Simulation summary

Compound & Symmetry & Method & Result & measured \\
\hline
Ba2V4Te3O18 & C2/c & optB86b-vdW & cell volume per atom 15 Å³/atom & volume = 15.09 Å³/atom (293 K, diffraction) \\
Co$_3$Al$_2$Si$_3$O$_{12}$ garnet & - & rev-vdW-DF2 & calculated direct gap E$_g$^dir 0.95 eV & - \\